First-principles data

| formula | symmetry | system | experiment | method | theoretical widest gap near the Fermi level [eV] | theoretical gap between filled and empty levels [eV] |
|---|---|---|---|---|---|---|
| AgCuI2 | P3m1 | - | - | HSE06 | 2.537 | 2.537 |
| trigonal CdZn3O4 | P3m1, no. 156 | - | CdZn3O4 (alloy, P63mc): band gap 2.46 eV (film, near-band-edge luminescence) | HSE06@PBE | 1.753 | 1.753 |
| rhombohedral Zn2SnGeO6 | R3, no. 146 | - | - | LDA | 1.967 | 1.967 |
| HfO2 | P42/nmc | F substituting for O, 12.5% F | undoped HfO2 (phase not stated): band gap 5.8 eV | PBE | 4.321 | 0.000 |